Simulation summary

[PBE+D3(BJ)] PbSnSb2 (space group R3m), at 3 GPa: lattice parameter a = 4.161 Å, c-axis length = 27.73 Å, ρ_calc = 6.822 g/cm3, average nearest-neighbor distance = 2.838 Å, shortest Pb–neighbor distance in the first coordination shell = 2.943 Å, maximum first-shell Pb–neighbour separation r_max = 2.943 Å
[PBE+D3(BJ)] SnMgO2 (space group P4mm), at 3 GPa: V/N = 15.4 Å³/atom
[DFT (PBEsol)] NbRuO4 (space group Cmmm), +1% biaxial strain in the (010) plane: V/N = 11.2 Å³/atom
[DFT (PBE)] rocksalt HfC (space group Fm-3m), +0.5% biaxial strain in the (001) plane: lowest optical phonon frequency at Γ (imaginary shown as negative) = 411.6 cm^-1
[DFT (PBEsol)] C49 TiSi2, +0.75% uniaxial strain along [010]: density of states within about 0.2 eV of the Fermi energy = 0.263 states/eV per atom, E_strained − E_unstrained = 0.375 meV per atom, longitudinal stress in uniaxial tension (+) or compression (−) = 1.386 GPa
[PET-OMAD-S (machine-learned potential)] hexagonal diamond Sn: V/N = 34.8 Å³/atom; vs measured: Sn (I41/amd): volume = 27.06 Å³/atom (298 K, diffraction)
[DFT (PBE)] LiPbTiH6 (space group P4_2/mmc): E_form = 0.15 eV per atom
[DFT (PBEsol)] γ′-Co4N: V/N = 9.9 Å³/atom
[DFT (PBE)] Zn8S7Se (space group Pm): lattice parameter a = 6.705 Å, length of lattice vector b = 3.871 Å, c-axis length = 12.70 Å, ρ_calc = 4.162 g/cm3, average nearest-neighbor distance = 2.364 Å, β (conventional cell) = 90.00 °
[DFT (PBE)] HfZr2CN2 (space group C2), +3.6% uniaxial strain along [010]: density of states within about 0.4 eV of the Fermi energy = 0.277 states/eV per atom, E_strained − E_unstrained = 17.64 meV per atom, longitudinal stress in uniaxial tension (+) or compression (−) = 12.64 GPa
[MACE-MPA-0 (machine-learned potential)] Sr2HfTiO6 (space group C2/m): E_form = -3.41 eV per atom
[GLLB-SC] YAgSTe (space group Pmm2), -2% biaxial strain in the (001) plane: m_e* = 0.42 m_0
[DFT (PBEsol)] Mg4As2S (space group P-6m2) (remark: doubtful): direction-averaged optical dielectric constant = 7.240, long-wavelength refractive index n_∞ averaged over polarisation directions = 2.691
[DFT (r2SCAN)] K3NbO8 (space group I-42m), +3.6% biaxial strain in the (100) plane: theoretical smallest valence-to-conduction band gap at the same k-point = 3.430 eV
[DFT (PBE)] W2Ag (space group Fmmm), +1.5% uniaxial strain along [100]: density of states within about 0.2 eV of the Fermi energy = 0.718 states/eV per atom, average v_F = 5.100 10⁵ m/s, E_strained − E_unstrained = 1.828 meV per atom, longitudinal stress in uniaxial tension (+) or compression (−) = 2.603 GPa
[PBE+rVV10L] δ-TiN: V/N = 9.5 Å³/atom; vs measured: volume = 9.51 Å³/atom (diffraction)